DFT results

Zn2SnAs3 (space group Cm) by HSE06 => calculated band gap 0.0 eV
CuAgAl₂Te₄ (space group Aem2) by HSE06 => calculated band gap 1.0 eV
LuGaSn₂ (space group P4/nmm) by HISS+SOC => calculated band gap 0.0 eV
BaFeO₂H (space group P4/mmm) by PBEsol => calculated band gap 0.0 eV
Nb₈Ti₃AlMo₄ (space group Pm3̄m) by LDA => calculated band gap 0.0 eV
Zr₄Mo₂C₃ (space group P3m1), with the lattice vectors of Ta₄Mo₂C₃ by HSE06 => calculated band gap 0.0 eV
MgNi2Ga (space group Pm-3m) by LDA => calculated band gap 0.0 eV
C₂₀H₁₆ (space group P1̄) by HSE06+D3 => calculated band gap 3.8 eV
CuNbO₃ (space group P2₁/c), +1% (001) biaxial strain by HSE06 => calculated band gap 1.9 eV; vs observed: unstrained CuNbO3 (C2/m): band gap 2.0 eV
AuBi₂S₃F (space group P2₁/m), with the lattice vectors of AgBi₂S₃F by rev-vdW-DF2 (remark: doubtful: so small a gap may close between the k-points) => calculated band gap 0.0 eV
MoCl4 (space group C2/m) by r2SCAN+rVV10 (remark: doubtful: the cells may be in different spin or electronic states, so their differences needn't come from the stated change) => calculated band gap 0.2 eV
LaPdAuSn₂ (space group P4/nmm), uniaxial strain ∥ [110]: +1.5% by HSE06 => calculated band gap 0.0 eV